| Crystal | Symmetry | Method | Volume [Å³/atom] | observed |
|---|---|---|---|---|
| dicobalt boride | I4/mcm, No. 140 | r²SCAN | 8.6 | volume 8.85 Å³/atom (diffraction) |
| NiTiMoO6 | P-1 | r2SCAN+U | 12.7 | - |
| PdNi$_2$Co$_{15}$ | P-31m, No. 162 | r²SCAN | 11.2 | - |
| Ti$_3$SrO$_4$ | Ccc2, No. 37 | r2SCAN+U | 13.1 | - |
| CrAlO$_3$ | R-3, No. 148 | r2SCAN+U | 9.1 | - |
| Ac$_2$O$_2$Se | I4/mmm, No. 139 | r2SCAN+rVV10 | 22.4 | - |
| OsSe2 | Pa-3 | r2SCAN+rVV10 | 17.6 | volume 17.52 Å³/atom (diffraction) |
| V$_3$TiN$_4$ | Pm-3m, No. 221 | r²SCAN | 9.1 | - |
| Ga$_4$In$_5$Cs$_3$ | I-4m2, No. 119 | r2SCAN+rVV10 | 30.5 | - |
| strontium aluminosilicate | P-4, No. 81 | r²SCAN | 14.9 | - |
| SrCaScRuO6 | P21 | r²SCAN | 12.3 | - |
| Mn3AlB | Pm-3m | SCAN | 13.0 | - |
| caesium ferrate | Pnma, No. 62 | r2SCAN+U | 21.0 | - |
| VPt2Al3 | P-3m1 | r²SCAN | 15.4 | - |
| ZnGaMoO4 | P4322 | r²SCAN | 10.8 | - |
| inverse spinel triiron tetraoxide | - | HSE | 10.6 | volume 10.58 Å³/atom (diffraction) |
| ZrMgSe$_3$ | R-3, No. 148 | r2SCAN+rVV10 | 24.0 | - |
| MnNi$_2$GeO$_6$ | R-3, No. 148 | r2SCAN+U | 9.6 | - |
| Ga$_2$Ni$_3$As | P-6m2, No. 187 | r²SCAN | 13.9 | - |
| ZnBiLaO$_4$ | C2/c, No. 15 | r2SCAN+rVV10 | 15.9 | - |
| Mn$_4$N$_3$ | P4/mmm, No. 123 | r²SCAN | 10.2 | - |
| Ti$_4$RhN$_3$ | I4mm, No. 107 | r²SCAN | 10.9 | - |
| Cu$_8$YSr$_3$O$_{16}$ | P-4, No. 81 | r²SCAN | 11.6 | - |
| AuAgCF$_6$ | P-1, No. 2 | r2SCAN+rVV10 | 13.5 | - |